Calculated properties

When NaBiF2Br2 (space group P4mm) is calculated with DFT (PBE) (remark: doubtful), the harmonic mean of the directional hole effective masses is 2.651 m_0. We ran DFT (r2SCAN) on cotunnite hafnium(IV) oxide (space group Pnma) (-0.75% (100) biaxial strain) and found that its cell length a is 5.550 angstrom, its b is 3.275 angstrom, its lattice parameter c is 6.390 angstrom, its density ρ is 12.04 g/cm^3, its mean NN distance is 2.120 angstrom and its distance from oxygen to the closest atom in its first coordination shell is 2.104 angstrom. Measurements on unstrained HfO2 (phase not stated) find a density of 10.2 g/cm³. When AgBeN (space group P21/c) is calculated with DFT (PBEsol), the volume per atom is 11.5 Å^3/atom. When Al5P3As2 (space group I-4m2) is calculated with PBEsol+D3(BJ), the C13 is 63.73 GPa, the C33 is 119.9 GPa, the C44 is 55.97 GPa, the Poisson's ratio (Voigt–Reuss–Hill average) is 0.279, the calculated Vickers hardness (empirical relation) is 6.468 GPa and the isotropic aggregate V_P is 6.872 km/s. We ran GW (G₀W₀@PBE) on cadmium(II) telluride (space group P6222) and found that its computed bandgap energy is 0.66 eV. In experiments on CdTe (zinc blende, F-43m), the band gap is 1.47 eV (298 K). We ran PBE+U on zinc-blende magnesium selenide and found that its bulk modulus B is 45 GPa. Measurements on MgSe (Fm-3m) find a bulk modulus of 62.8 GPa (powder, energy-dispersive X-ray diffraction under pressure). We ran MACE-MPA-0 (machine-learned potential) on W6RhPt (space group P4/mmm) ((001)-plane biaxial strain: +2%, cell clamped out of plane) and found that its strain energy per atom is 20.95 meV atom⁻¹ and its mean in-plane normal stress in the tension-positive convention is 10.11 GPa. We ran DFT (r2SCAN) on InF3 (space group R-3c) (at 12 GPa) and found that its cell length a is 4.802 angstrom, its lattice parameter c is 14.44 angstrom, its density ρ is 5.936 g/cm^3, its mean NN distance is 2.047 angstrom, its distance from fluorine to the closest atom in its first coordination shell is 2.047 angstrom and its longest F–X distance (X = first-shell neighbor) is 2.047 angstrom. In experiments on InF3 (R-3c) at ambient pressure, the density is 4.4 g/cm³. In experiments on InF3 (VF3 type, R-3c) at ambient pressure, a = 5.419, c = 14.43 Å. We ran DFT (r2SCAN) on MgZnO2 (space group P-6m2) and found that its computed direct gap E_g,dir is 2.423 eV. In experiments on MgZnO2 (alloy, P63mc), the band gap is 4.5 eV (film). We ran MS2 on Rb2AuSbI6 (space group P4/mmm) (remark: doubtful) and found that its DOS near E_F (about ±0.2 eV) is 0.195 states/eV per atom. When GaZr (space group P-6m2) (lattice parameters set to HfZr values) is calculated with PBE+SOC, the DOS near E_F (about ±0.2 eV) is 1.243 states/eV per atom and the average Fermi velocity is 3.280 10⁵ m/s. We ran MACE-MPA-0 (machine-learned potential) on Li2MnCoAs2 (space group P-4m2) (+1.2% (001) biaxial strain) and found that its volume per atom is 15.3 Å^3/atom.